CsGaS2-mC16, (001) surface, 16.6-Å-thick slab | HSE06@PBE | calculated E_g^dir: 3.695 eV
rhombohedral Cd3Hg2S4Se in No. 160 | PBEsol+D3 (remark: doubtful: the gap is so narrow that the bands may be crossed or inverted) | calculated E_g^dir: 0.132 eV
Bi2ScSbSe2Te4 in Pm, sheet, 2 layers | MS2 | calculated E_g^dir: 1.061 eV
α-Al2O3 in R-3c, (0001) surface, 10.8 Å film | DFT (PBE) | calculated E_g^dir: 4.864 eV; vs measured: bulk Al2O3 (α (sapphire), R-3c): band gap = 8.8 eV
alpha-cristobalite SiO2 in P41212, (001) surface, 6.9 Å film | HSE06@PBE | calculated E_g^dir: 5.601 eV; vs measured: bulk SiO2 (P42/mnm): optical gap = 8.75 eV (single crystal, 290 K, optical absorption threshold)
orthorhombic GePbSSe in No. 31 | MS2 | calculated E_g^dir: 0.460 eV
wurtzite-derived zinc silicon nitride, (010) surface, 6.3-Å-thick slab | PBE+D3(BJ) | calculated E_g^dir: 2.770 eV
gallium antimonide (GaSb), (10-10)-cut slab, around 11 Å in thickness | HSE06@PBE | calculated E_g^dir: 1.224 eV
B1 silver chloride, (001) surface, 22.2-Å-thick slab | PBE0@PBE | calculated E_g^dir: 4.581 eV; vs measured: bulk AgCl (Fm-3m): smallest direct gap = 5.15 eV
rhombohedral lutetium oxyfluoride (LuOF) in No. 166, (0001) surface, 18.6-Å-thick slab | HSE06@PBE | calculated E_g^dir: 6.603 eV
trigonal As3GaIn2 in No. 156, (11-20) surface, 8.4-Å-thick slab | PBE+D3(BJ) | calculated E_g^dir: 1.002 eV
tetragonal GeO4Si in No. 113, (001) surface, 16.7-Å-thick slab | HSE06@PBE | calculated E_g^dir: 2.769 eV
wurtzite CdSe in P63mc, (10-10) surface, 3.8 Å film | WC | calculated E_g^dir: 1.868 eV; vs measured: bulk CdSe (P63mc): band gap = 1.7 eV (300 K)
3C-silicon carbide, (110) surface, 6.2 Å layer with hydrogen surface passivation | HSE06@PBE | calculated E_g^dir: 3.432 eV; vs measured: bulk SiC (cubic, F-43m): smallest direct gap = 6.0 eV (300 K)
tetragonal Al4GaP5 in No. 82, (100) surface, 4.4-Å-thick slab | HSE06@PBE | calculated E_g^dir: 1.320 eV
SnSiO4 in Cmmm, (010) surface, 9.7 Å film | DFT (PBE) | calculated E_g^dir: 1.287 eV
hexagonal KMo3S3 in No. 176, (0001) surface, 8.8-Å-thick slab | hybrid DFT (HSE06) | calculated E_g^dir: 0.239 eV
rhombohedral Al5As3P2 in No. 160, (11-20) surface, 8.0-Å-thick slab | hybrid DFT (HSE06) | calculated E_g^dir: 2.185 eV
rhombohedral BiInSe3 in No. 160, free-standing 2D crystal, 1-layer slab | revPBE+D3(BJ) | calculated E_g^dir: 1.681 eV
tetragonal zirconium germanate (ZrGeO4) in No. 88 | GLLB-SC | calculated E_g^dir: 6.549 eV
hexagonal cadmium sulfide, (11-20) surface, 12.6-Å-thick slab | HSE06@PBE | calculated E_g^dir: 2.465 eV; vs measured: bulk CdS (greenockite, P63mc): band gap = 2.4 eV
boron nitride (BN), (10-10)-cut slab, ~9 Å thick, outermost B replaced by In | SCAN (remark: doubtful: the gap is so narrow that the bands may be crossed or inverted) | calculated E_g^dir: 0.205 eV
rhombohedral CdHgS2 in No. 160 | HSE06@PBE | calculated E_g^dir: 1.079 eV
tetragonal LaOCl in P4/nmm | DFT (r2SCAN) | calculated E_g^dir: 4.560 eV